According to PET-OMat-S+D3(BJ) (machine-learned potential), orthorhombic MnS [Cmc21, no. 36] (-0.75% strain applied along the [100] axis) has an average volume per atom of 21.5 Å³ per atom. Experimentally, unstrained MnS (F-43m) has a volume of 21.95 Å³/atom (diffraction).
At the GFN1-xTB (tight binding) level, rhombohedral CdGa2O4 [R3m, no. 160] (sheared by +1.5% between the [1-100] and [0001] axes) shows an energy relative to the unstrained structure of 1.287 meV/atom and a shearing stress (τ) of 0.161 GPa.
At the GGA-PBEsol level, orthorhombic Y3Sc4GaN8 [Pmmm, no. 47] (+1% strain applied along the [100] axis) shows a longest N–neighbour distance in the first coordination sphere of 2.384 Å and an average lateral strain of -0.211 %.
At the PBE+D3(BJ) level, hexagonal ordered InSe0.5S0.5 [P63mc, no. 186] shows an average volume per atom of 27.9 Å³ per atom.
According to LDA, AuSn2 [Pbca] (+1.5% biaxial strain in the (001) plane, other dimensions held) has a D(E) averaged from about 0.4 eV below to about 0.4 eV above E_F of 0.412 states/eV per atom.
At the LDA level, MgO [Pm-3n] shows a bulk elastic modulus of 105 GPa. Experiment gives MgO (phase not stated) a bulk modulus of 160 GPa (single crystal, adiabatic, Birch-Murnaghan fit, shock-wave Hugoniot).
At the GGA-PBE level, Ti2HfCN2 [P3m1] shows a D(E) averaged from about 0.4 eV below to about 0.4 eV above E_F of 0.341 states/eV per atom.
According to LDA, monoclinic GeSi2N4 [Pm, no. 6] (-1% strain applied along the [010] axis) has an energy relative to the unstrained structure of 1.846 meV/atom and a uniaxial stress σ (positive in tension) of -4.829 GPa.